First-principles data

compound & symmetry & case & measured & method & calculated band gap [eV] \\
\hline
monoclinic ZrGeSi₂O₈ & #12 & +2.4% biaxial strain in the (001) plane, other dimensions held & - & GLLB-SC & 5.20 \\
monoclinic ordered Sn₀.₅Si₀.₅O₂ & #4 & +1.2% uniaxial strain along [100] & - & HSE06@PBE & 4.25 \\
tetragonal InCdTeSe & #123 & - & - & PBE+rVV10L & 0.00 \\
monoclinic ordered CdS₀.₅Se₀.₅ & #8 & - & - & HSE06@PBE & 1.46 \\
trigonal GaCuO₂ & #156 & +1% biaxial strain in the (0001) plane, other dimensions held & unstrained GaCuO2 (phase not stated): optical gap 3.6 eV (direct absorption edge, at F and L points) & DFT (LDA) & 0.00 \\
TiO2-II & Pbcn & - & TiO2 (Pbcn): optical gap 3.18 eV (nanostructure, roughly, taken as an indirect gap, at an unstated temperature, by EELS and diffuse reflectance, on a nanocrystalline powder) & GLLB-SC & 4.78 \\
tetragonal Zr₂SnCaO₆ & #123 & - & - & DFT (LDA) & 2.52 \\
zinc-blende Si₀.₅Ge₀.₅ & - & -1.2% biaxial strain in the (110) plane & Si0.5Ge0.5 (alloy, amorphous): optical gap 1.45 eV (film, hydrogenated a-Si,Ge:H, about 50 at.% Ge, glow discharge, Tauc plot) & hybrid DFT (HSE06) & 1.03 \\
tetragonal Ni₂Co₃Si₁₀ & #139 & -0.8% biaxial strain in the (110) plane & - & DFT (r2SCAN) & 0.00 \\
pyrite-type CoTe₂ & - & - & CoTe2 (Pnnm): band gap 0 eV (a metal, no gap) & DFT (LDA) & 0.00 \\
cubic ordered InAs₀.₇₅P₀.₂₅ & #215 & - & - & DFT (r2SCAN) & 0.30 \\
PbCdSTe & R3m & - & - & SCAN & 0.48 \\
B1 AlN & - & - & AlN (hexagonal): band gap 6.2 eV (300 K, direct) & GW (G0W0@PBE) & 6.19 \\
cubic Ga₄P₃N & #215 & - & - & DFT (LDA) & 0.00 \\
trigonal ordered In₀.₂₅Ga₀.₇₅Te₀.₂₅Se₀.₇₅ & #156 & +2.4% shear strain between [1-100] and [11-20] & - & HSE03 & 0.81 \\
tetragonal PbZrBa₂O₆ & #123 & +1% uniaxial strain along [001] & - & DFT-PBE & 0.31 \\